Simulation summary

LAK gives TaW2MoSi8 (space group P2/m) a density of states within about 0.4 eV of the Fermi level of 0.219 states/eV per atom.
HSE06@PBE gives a sheet of WMoO6 (space group Pmn21) (2 layers) an electron affinity of 7.15 eV.
DFT-PBEsol gives AlInN$_{2}$ (space group P$\bar{4}$m2, No. 115) a bulk modulus of 166 GPa.
GFN1-xTB (tight binding) gives SnGeSi10 (space group Cm) an electron effective mass of 0.34 electron masses.
SevenNet-0 (machine-learned potential) predicts that BAlAs2 (space group P3m1) has a highest zone-centre vibration of the computed cell of 526.5 cm⁻¹.
MACE-MPA-0 (machine-learned potential) predicts that ZnCd$_{3}$Sn$_{2}$O$_{8}$ (space group Pm, No. 6) has a volume of 12.8 Å³ per atom.
DFT-PBE predicts that IrRu$_{2}$Fe$_{6}$Ni$_{3}$ (space group Cmmm, No. 65) (remark: doubtful: it includes the strain energy of another functional's geometry) has a formation energy of 0.13 eV per atom.
DFT-PBEsol predicts that the (110) surface of galena (PbS) (space group Fm-3m) (6.3 Å film) has a mean distance to the nearest neighbour of 2.870 Å, a distance between the film's outermost nuclei of 3.945 Å and a shortest distance between two atoms of 2.869 Å.
DFT-PBEsol predicts that the (001) facet of cubic NbC (slab thickness = 4.4 Å) has a surface energy of 1.81 J/m². In the lab, NbC (Fm-3m) shows a mean surface energy of 2.35 J/m².
WC predicts that the (10$\bar{1}$1) facet of Fe$_{3}$Ni$_{2}$ (space group R$\bar{3}$m, No. 166) (slab thickness = 9.9 Å) has a work function of 4.15 eV.
PBE+D3(BJ) predicts that InSb$_{3}$Te$_{6}$ (space group Cm, No. 8) (remark: doubtful) has a density of states within about 0.2 eV of the Fermi level of 0.099 states/eV per atom.
DFT-PBE predicts that substitutional Zn on the Al site in Mo$_{6}$PtAl (space group Pm$\bar{3}$, No. 200) (substituted fraction x = 1/4) has a lattice constant a of 4.982 Å, a mean distance from the doped site to its 12 nearest neighbours of 2.776 Å and a change in volume per atom of -0.118 %.
DFT-PBE predicts that MgCdZn$_{4}$O$_{6}$ (space group Cm, No. 8) has a volume of 13.0 Å³ per atom.
PET-OMAD-S (machine-learned potential) gives Cd$_{6}$Se$_{3}$TeS$_{2}$ (space group Cm, No. 8) a volume of 27.8 Å³ per atom.
DFT-PBEsol predicts that the (010) surface of Ni2GeSi (space group Pmc21) (11.2 Å film) has a surface energy of 2.23 J/m².
DFT (r2SCAN) predicts that Al$_{2}$AsSb (space group Pmm2, No. 25) has a theoretical band gap of 0.91 eV.
HSE06@PBE predicts that Ga2TeSe (space group P3m1) has a theoretical widest gap near the Fermi level of 0.930 eV and a theoretical gap between filled and empty levels of 0.930 eV. Measurements on GaTe0.5Se0.5 (alloy, monoclinic, C2/m) find a band gap of 1.8 eV (nanostructure, photoluminescence).
DFT-PBE predicts that Si$_{2}$GeSn (space group P3m1, No. 156) has a density of states within about 0.4 eV of the Fermi level of 0.128 states/eV per atom.
DFT (LDA) predicts that the (10$\bar{1}$0) facet of WN (space group P6$_{3}$mc, No. 186) (slab thickness = 7.5 Å) has a surface energy of 1.78 J/m².
WC predicts that a neutral Cu interstitial in CuInSe2 (space group P-4m2) (32-atom cell) has a theoretical gap between filled and empty levels of 0.000 eV.
DFT-PBE gives the (10$\bar{1}$0) facet of HfZr (space group R$\bar{3}$m, No. 166) (slab thickness = 3.7 Å) a density of states within about 0.2 eV of the Fermi level of 1.684 states/eV per atom.
PET-OMat-S+D3(BJ) (machine-learned potential) predicts that CdCl2 (space group R-3m) has a formation energy of -1.35 eV per atom. Measurements on CdCl2 (R-3m) find a formation enthalpy of -389 kJ/mol (298 K).
DFT-PBE gives a film, in (110) orientation, of TiH$_{2}$ (t ≈ 8 Å, outermost Ti atoms replaced with Lu) a height between the outermost atoms of 6.707 Å and a distance from a replaced site to the nearest atom of the rest of the film of 2.035 Å.
DFT-PBEsol predicts that the (111) facet of Al$_{3}$Ag (space group Pm$\bar{3}$m, No. 221) (slab thickness = 9.3 Å) has a surface energy of 0.73 J/m².
LAK gives a two-dimensional crystal of SiC (space group P$\bar{6}$m2, No. 187) (1-layer slab) (remark: doubtful: it includes the strain energy of another functional's geometry) a formation energy of 0.19 eV per atom.
DFT-PBE predicts that Pd2GeSi (space group Pmc21) (remark: without LO-TO splitting) has a highest zone-center phonon of 334 cm⁻¹.
DFT-PBEsol predicts that BaSrPb$_{6}$ (space group Fm$\bar{3}$m, No. 225) has a formation energy of -0.40 eV per atom.
DFT-PBE gives the (10-10) surface of WCu5 (space group P6322) (3.9 Å film) a mean distance to the nearest neighbour of 2.474 Å, a distance between the film's outermost nuclei of 4.708 Å and a shortest distance between two atoms of 2.417 Å.
DFT-PBEsol gives a neutral Si vacancy defect in MoNiSi (space group F$\bar{4}$3m, No. 216) (periodic cell with 24 atoms) (remark: doubtful) a net spin moment of the cell of 2.234 μB.
hybrid DFT (HSE06) gives a sheet of Si a work function of 4.68 eV.
rev-vdW-DF2 predicts that a two-dimensional crystal of Ge$_{2}$SeTe (space group P2$_{1}$/m, No. 11) (1-layer slab) has a formation energy of -0.03 eV per atom.
hybrid DFT (HSE06) predicts that the (001) facet of Nb$_{2}$HfO$_{6}$ (space group P4$_{2}$/mnm, No. 136) (slab thickness = 9.0 Å) (remark: doubtful: the cells may differ in a second way, such as a distortion that only some of them made, so their differences needn't come from the stated change) has a theoretical band gap of 2.10 eV.